Computed values

TaSe2 (R-3m, #166), atomically thin sheet, 2 layers by HSEsol => calculated band gap 0.00 eV [lab value: bulk TaSe2 (phase not stated): band gap = 0 eV (a metal, no gap)]
CaAgCu3Ni (Cm, #8) by PBEsol+DMFT => calculated band gap 0.00 eV
BaBi2O6 (P-31m, #162), (11-20) surface, 5.6 Å film by N12-SX => calculated band gap 2.97 eV [lab value: bulk BaBi2O6 (P-31m): band gap = 2.6 eV (powder, 295 K, diffuse reflectance)]
Mn3Ni (P63/mmc, #194), (0001) surface, 3.9 Å film by DFT-PBEsol => calculated band gap 0.00 eV
SrLa2P (R3m), (11-20) surface, 4.1 Å film by r²SCAN+rVV10+SOC => calculated band gap 0.00 eV
CuPt-ordered InP0.5As0.5 (R3m, #160), (11-20) surface, 6.3 Å film by DFT-PBEsol => calculated band gap 0.42 eV
Ta3TiC4 (R-3m, #166) by r²SCAN+SOC => calculated band gap 0.00 eV
Ga2Te5 (C2/m, #12), atomically thin sheet, 1 layer by HISS => calculated band gap 1.66 eV [lab value: Ga2Te5 (I4/m): smallest direct gap = 1.36 eV (film, optical absorption corrected for scattering)]
SrIr2O6 (P-31m) by DFT (LDA) => calculated band gap 0.00 eV
Sc2ZrGa2, (101) slab, about 12 Å thick (on the ordered crystal's own axes), with Al for the outermost Ga by HISS => calculated band gap 0.00 eV
Cu3ScIn2O6 (C2/m) by DD-RSH-CAM => calculated band gap 3.22 eV
Pd, (111) surface, 17.9 Å film by DFT (LDA) => calculated band gap 0.00 eV [lab value: bulk Pd (Fm-3m): band gap = 0 eV (a metal, no gap)]
Ca3Ni2Sn4 (C2/m), (010) surface, 6.8 Å film by DFT-HSE06 => calculated band gap 0.00 eV
ordered Ba0.75Ca0.25 (P4/mmm, #123), (110) surface, 6.8 Å film by DFT-PBEsol => calculated band gap 0.00 eV
CaAuCuGe2 (I-4m2), (100) surface, 4.2 Å film by HSE03 => calculated band gap 0.00 eV
LaPdGaAl2 (Imm2, #44) by DFT-HSE06 => calculated band gap 0.00 eV